We ran Boltzmann equation in r2SCAN on NdTaO$_4$ (neodymium tantalum oxide) (space group C2/c, monoclinic) (temperature: 300) and found that its avg. lattice thermal conductivity (LTC) at 300 K with the r2SCAN meta-GGA is 4.27 W m-1 K-1, its 300 K lattice thermal conductivity (LTC) in the lowest-κ direction from r2SCAN Boltzmann transport calculations is 3.50 W m-1 K-1, its κ$_{ph}$ anisotropy ratio (max/min, 300 K, r2SCAN-BTE) is 1.42, its mean relative phonon linewidth at 300 K (r2SCAN) is 2.7 % and its off-diagonal share of the lattice thermal conductivity at 300 K from r2SCAN Boltzmann transport is 9 %.

When Sm$_3$Ga$_5$SiO$_{14}$ (space group P3, trigonal) (temperature: 300) is calculated with Boltzmann equation in r2SCAN, the avg. lattice thermal conductivity (LTC) at 300 K with the r2SCAN meta-GGA is 1.27 W m-1 K-1, the 300 K lattice thermal conductivity (LTC) in the lowest-κ direction from r2SCAN Boltzmann transport calculations is 1.04 W m-1 K-1, the κ$_{ph}$ anisotropy ratio (max/min, 300 K, r2SCAN-BTE) is 1.67, the mean relative phonon linewidth at 300 K (r2SCAN) is 5.3 % and the off-diagonal share of the lattice thermal conductivity at 300 K from r2SCAN Boltzmann transport is 52 %.

When orthorhombic Ca$_2$Si (space group Pnma, orthorhombic) is calculated with Boltzmann equation in r2SCAN, the avg. lattice thermal conductivity (LTC) at 300 K with the r2SCAN meta-GGA is 2.42 W m-1 K-1.

When CsMoO$_2$(AsO$_4$) (space group Fddd, orthorhombic) (temperature: 300) is calculated with Boltzmann equation in r2SCAN, the avg. lattice thermal conductivity (LTC) at 300 K with the r2SCAN meta-GGA is 0.93 W m-1 K-1, the 300 K lattice thermal conductivity (LTC) in the lowest-κ direction from r2SCAN Boltzmann transport calculations is 0.68 W m-1 K-1, the κ$_{ph}$ anisotropy ratio (max/min, 300 K, r2SCAN-BTE) is 1.60, the average relative linewidth ⟨Γ/ω⟩ at 300 K from the r2SCAN phonon Boltzmann equation is 5.4 % and the off-diagonal share of the lattice thermal conductivity at 300 K from r2SCAN Boltzmann transport is 45 %.

When kesterite copper zinc germanium sulfide (temperature: 300) is calculated with Boltzmann equation in r2SCAN, the avg. lattice thermal conductivity (LTC) at 300 K with the r2SCAN meta-GGA is 8.6 W m-1 K-1, the 300 K lattice thermal conductivity (LTC) in the lowest-κ direction from r2SCAN Boltzmann transport calculations is 8.51 W m-1 K-1, the κ$_{ph}$ anisotropy ratio (max/min, 300 K, r2SCAN-BTE) is 1.01, the average relative linewidth ⟨Γ/ω⟩ at 300 K from the r2SCAN phonon Boltzmann equation is 2.9 % and the off-diagonal share of the lattice thermal conductivity at 300 K from r2SCAN Boltzmann transport is 2 %.

We ran Boltzmann equation in r2SCAN on BiScO4 (space group Cmmm) (temperature: 300) and found that its avg. lattice thermal conductivity (LTC) at 300 K with the r2SCAN meta-GGA is 22.8 W m-1 K-1, its 300 K lattice thermal conductivity (LTC) in the lowest-κ direction from r2SCAN Boltzmann transport calculations is 15.41 W m-1 K-1, its κ$_{ph}$ anisotropy ratio (max/min, 300 K, r2SCAN-BTE) is 2.09, its average relative linewidth ⟨Γ/ω⟩ at 300 K from the r2SCAN phonon Boltzmann equation is 1.3 % and its off-diagonal share of the lattice thermal conductivity at 300 K from r2SCAN Boltzmann transport is 1 %.

When Li$_2$TiO$_3$ (lithium titanium oxide) (space group Imm2, orthorhombic) (temperature: 300) is calculated with Boltzmann equation in r2SCAN, the avg. lattice thermal conductivity (LTC) at 300 K with the r2SCAN meta-GGA is 9.7 W m-1 K-1, the 300 K lattice thermal conductivity (LTC) in the lowest-κ direction from r2SCAN Boltzmann transport calculations is 6.05 W m-1 K-1, the κ$_{ph}$ anisotropy ratio (max/min, 300 K, r2SCAN-BTE) is 2.23, the average relative linewidth ⟨Γ/ω⟩ at 300 K from the r2SCAN phonon Boltzmann equation is 3.8 % and the off-diagonal share of the lattice thermal conductivity at 300 K from r2SCAN Boltzmann transport is 6 %. In experiments on Li2TiO3 (C2/c), the thermal conductivity is 3 W/(m K) (polycrystal, 300 K, laser flash diffusivity and heat capacity).

We ran Boltzmann equation in r2SCAN on Rb3TmU3O12 (space group R-3m) (temperature: 300) and found that its avg. lattice thermal conductivity (LTC) at 300 K with the r2SCAN meta-GGA is 3.89 W m-1 K-1, its 300 K lattice thermal conductivity (LTC) in the lowest-κ direction from r2SCAN Boltzmann transport calculations is 3.70 W m-1 K-1, its κ$_{ph}$ anisotropy ratio (max/min, 300 K, r2SCAN-BTE) is 1.15, its mean relative phonon linewidth at 300 K (r2SCAN) is 2.3 % and its off-diagonal share of the lattice thermal conductivity at 300 K from r2SCAN Boltzmann transport is 14 %.